DFT results

* ordered Cd0.5Zn0.5O (#26): PBE average volume per atom 15 A^3/atom
* B4P2AsBi (#25): PBEsol average volume per atom 14 A^3/atom
* MgAg2 (#227): EAM (force field) average volume per atom 20 A^3/atom
* Ba2CaHf3O9 (#38): PBE average volume per atom 15 A^3/atom
* sodium telluride (#139): LDA average volume per atom 30 A^3/atom; vs experimental value: Na2Te (Fm-3m): volume = 32.60 Å³/atom (diffraction)
* hcp aluminum (#194): r2SCAN average volume per atom 16 A^3/atom; vs experimental value: Al (Fm-3m): volume = 16.60 Å³/atom (diffraction)
* NiPtCo2Al8 (#89): r2SCAN average volume per atom 14 A^3/atom
* LiAg (#123): PBE average volume per atom 16 A^3/atom; vs experimental value: LiAg (Pm-3m): volume = 15.90 Å³/atom (diffraction)
* Ag3Cr3Se2STe3 (#8): PET-OMat-S (machine-learned potential) average volume per atom 23 A^3/atom
* HfTiSi2Ge2 (P2): PBE average volume per atom 16 A^3/atom
* SnGe2Si7C2 (Cm): PBEsol average volume per atom 18 A^3/atom
* HfZrVN3 (#156): PBE (remark: doubtful) average volume per atom 11 A^3/atom
* TiCo6Si6 (P6/mmm): PET-OMat-S (machine-learned potential) average volume per atom 12 A^3/atom
* LiMg2 (#164): PET-OMAD-S (machine-learned potential) average volume per atom 22 A^3/atom
* ordered InP0.4As0.6 (#5): PET-MAD-S 1.6 (machine-learned potential) average volume per atom 27 A^3/atom
* YScTa2O8 (#3): PBEsol average volume per atom 12 A^3/atom